Simulation summary

PBE+D3(BJ) gives Hf3S4Se2 (space group P-3m1) (+0.5% isotropic strain within the (0001) plane) an energy relative to the unstrained structure of 0.471 meV per atom and an average in-plane stress (tensile positive) of 0.769 GPa.
PBEsol predicts that tiemannite (HgSe) has a V/N of 29.0 Å3/atom. In the lab, it shows a volume of 27.98 Å³/atom (diffraction).
GW (G0W0 from PBE) gives MgSiN2 (space group P3m1) a theoretical min. direct gap of 3.152 eV. Measurements on MgSiN2 (Pna21) find a smallest direct gap of 6.35 eV (film, optical transmittance).
r2SCAN predicts that AlBP2 (space group P3m1) (using the GaBP2 cell parameters) has a lowest q = 0 optical phonon frequency ν_opt (minus sign if imaginary) of 133.6 cm⁻¹.
HSE06@PBE gives Al6AsP5 (space group P3m1) (+1% isotropic strain within the (0001) plane) a theoretical bandgap of 2.06 eV.
PBEsol gives Cu3Ti2V (space group P3m1) (external pressure of 15 GPa) a V/N of 12.2 Å3/atom.
CHGNet 0.3.0+D3(BJ) (machine-learned potential) predicts that PbSiP2 (space group P3m1) (at 4 GPa) (remark: doubtful: it relaxed to a cell whose proportions differ from the given one's by over 8%) has a lowest q = 0 optical phonon frequency ν_opt (minus sign if imaginary) of 36.02 cm⁻¹.
PBEsol gives CaO9Sr2Ti3 (space group P4/mmm) (external pressure of 6 GPa) (remark: doubtful) a harmonic average of the effective mass of holes over crystal directions of 1.104 m0.
PBEsol gives Cl6K2Sn (space group P21/c) an electron effective mass of 0.74 m0.
PBE predicts that Ti3Co3Ge2Si (space group P-6) (+3% shear strain between [11-20] and [1-100]) has a density of electronic states g(E) within roughly 0.2 eV on either side of the Fermi level of 0.766 states/eV per atom.
MACE-MPA-0 (machine-learned potential) predicts that double perovskite CrFeLa2O6 (space group R-3) (remark: not the ground state) has a V/N of 12.4 Å3/atom.
PBEsol gives GaN a bulk elastic modulus of 188 GPa. Measurements on it find a bulk modulus of 207 GPa (wurtzite, single crystal, X-ray diffraction).
GLLB-SC predicts that GeO6Si2 (space group C2) (+0.8% isotropic strain within the (001) plane) (remark: doubtful) has a harmonic average of the effective mass of holes over crystal directions of 4.043 m0.
HSE06@PBE predicts that GeSi5 (space group Imm2) (sheared by +3.6% between the [100] and [001] axes) has a theoretical min. direct gap of 1.654 eV.
PBE predicts that NiSb4SnV10 (space group I422) has a magnetization M of 0.00 μ_B/atom.
PBE gives rock-salt InN a V/N of 13.0 Å3/atom. In experiments on InN (P63mc), the volume is 15.39 Å³/atom (diffraction).